Calculations on the bismuth antimonide Bi3Sb (Pm, monoclinic) with DFT-PBE yield a computed band gap of 0.00 eV. Calculations on hexagonal ZnS with GW (G0W0@PBE) yield a computed band gap of 3.16 eV. In the lab, it shows a band gap of 3.91 eV (2H, 2 K, gap at Gamma). Calculations on the hafnium niobium carbide Hf2Nb3C5 (R-3m, rhombohedral) with DFT-PBEsol yield a computed band gap of 0.00 eV. With GW (G0W0@PBE), we obtain for NiAs-type MgTe (P63/mmc) (-2% biaxial strain in the (10-10) plane) a computed band gap of 1.49 eV. Experimentally, unstrained MgTe (zincblende, F-43m) has a band gap of 3.4 eV (direct, low temperature). With HSE06@PBE, we obtain for Na2KSbI6 (P4/m, tetragonal) a computed band gap of 0.80 eV. Calculations on the niobium titanium silicide NbTiSi4 (C2/m, monoclinic) ((001)-plane biaxial strain: +0.75%) with rSCAN yield a computed band gap of 0.00 eV. Calculations on the indium gallium aluminum oxide InGaAl2O6 (R3, rhombohedral) with HSE06@PBE yield a computed band gap of 4.61 eV. With GW (G0W0@PBE), we obtain for AsAlO3 (R3m) (at 4.5 GPa) a computed band gap of 5.36 eV. Calculations on Al3P2As (I-4m2) with PBE0 yield a computed band gap of 2.84 eV. With DFT-PBEsol, we obtain for ScIn2N3 (Cmc21) (+1% uniaxial strain along [001], other dimensions held) a computed band gap of 1.56 eV. With DFT (LDA), we obtain for Cs2FCl (P4/mbm, tetragonal) (fixed Cs2FBr cell) a computed band gap of 4.38 eV. With HSEsol, we obtain for grattarolaite (Fe3PO7) (R3m, rhombohedral) ((0001)-plane biaxial strain: -1.5%) (remark: not the ground state) a computed band gap of 3.21 eV. Calculations on ZnCdSSe (Pmm2, orthorhombic) with PBE0@PBE yield a computed band gap of 2.50 eV. Experimentally, Cd0.5Zn0.5S0.5Se0.5 (wurtzite, P63mc) has a band gap of 2.43 eV (film, 300 K, optical transmission). Calculations on GeSiO4 (C2221, orthorhombic) with DFT-r2SCAN yield a computed band gap of 4.87 eV. Calculations on the aluminum indium nitride AlInN2 (P-4m2, tetragonal) (fixed ScInN2 cell) with GW (G0W0@PBEsol) yield a computed band gap of 0.98 eV. As measured, Al0.5In0.5N (alloy, wurtzite, P63mc) has an optical gap of 2.56 eV (film, sputtered on sapphire, degenerate n-type 10^20-10^21 cm-3, Burstein-Moss shifted). With HSE06@PBE, we obtain for the cesium yttrium silver chloride Cs2YAgCl6 (Fm-3m, cubic) ((001)-plane biaxial strain: +2%) a computed band gap of 5.29 eV. With DFT-PBEsol, we obtain for cubic ZrBaO3 (+1.2% strain applied along the [111] axis) a computed band gap of 3.05 eV. Experiment gives ZrBaO3 (Pm-3m) an optical gap of 4.76 eV (assuming an indirect gap, at an unstated temperature, from a Tauc plot of transmission, on a single crystal). With DFT-PBE, we obtain for the magnesium titanium tin oxide Mg4TiSnO8 (F-43m, cubic) a computed band gap of 3.09 eV. Calculations on the lithium gold iodide LiAuI4 (P21/c, monoclinic) ((001)-plane biaxial strain: +1%) with HSE06@PBE yield a computed band gap of 0.94 eV. With DFT-PBEsol, we obtain for the tin hafnium titanium oxide Sn2HfTiO6 (I4mm, tetragonal) a computed band gap of 1.45 eV. With DFT-r2SCAN, we obtain for the Ag-Cu-Pd-Sn compound AgCu4PdSn2 (R3m, rhombohedral) a computed band gap of 0.00 eV. Calculations on the gold gallium sulfide AuGaS2 (P4/nmm, tetragonal) (fixed AuGaSe2 cell) with DFT-PBEsol yield a computed band gap of 0.00 eV. Calculations on the titanium oxide TiO2 (P3221, trigonal) ((11-20)-plane biaxial strain: -1.2%) with DFT-HSE06 yield a computed band gap of 5.18 eV. As measured, unstrained TiO2 (phase not stated) has a band gap of 3.0 eV (bulk). With r²SCAN+rVV10, we obtain for InTe (C2/m) a computed band gap of 0.35 eV. When InTe (I4/mcm) is measured, the band gap is 0.22 eV (polycrystal, optical absorption).